First-principles data

formula & symmetry & case & experimental value & theory & remark & highest-frequency Γ mode without LO–TO splitting [1/cm] \\
\hline
tetragonal HfFeIr2 & P4/mmm & - & - & MACE-MPA-0 (machine-learned potential) & without LO-TO splitting & 199 \\
tetragonal Ta2CrRu & P4/mmm & - & - & HSE06 & without LO-TO splitting & 319 \\
CoAu2Sn2 & P3m1 & - & - & HSE06 & without LO-TO splitting & 200 \\
orthorhombic ZnAl2O4 & Cmcm & - & ZnAl2O4 (Fd-3m): highest zone-centre phonon 758 cm⁻¹ (single crystal, Raman) & rigid-ion Morse (force field) & without LO-TO splitting & 867 \\
tetragonal IrCo8 & I4/mmm & - & - & SevenNet-0 (machine-learned potential) & without LO-TO splitting & 249 \\
Tl2NaSbO4 & I-4 & - & - & PBEsol & without LO-TO splitting & 702 \\
tetragonal ordered Hg0.2Cd0.8S & I-4 & - & - & Stillinger-Weber (force field) & without LO-TO splitting & 377 \\
hexagonal LuAu2 & P6/mmm & +3.6% axial strain along [0001] at fixed cross-section & - & PBEsol & without LO-TO splitting & 154 \\
orthorhombic Ti2Mg3Al3 & Pmmm & - & - & MACE-MPA-0 (machine-learned potential) & without LO-TO splitting & 322 \\
gray As & R-3m & -1% strain applied along the [1-100] axis & unstrained As (A7, R-3m): highest zone-centre phonon 257 cm⁻¹ (A1g mode, approximate, Raman spectroscopy) & r2SCAN+D3(BJ) & without LO-TO splitting & 264 \\
trigonal ZnHgSSe & P3m1 & -4.5% biaxial strain parallel to (10-10), zero out-of-plane strain & - & PBEsol & without LO-TO splitting & 343 \\
Cr4N3 & I4/mmm & - & - & SevenNet-0 (machine-learned potential) & without LO-TO splitting & 529 \\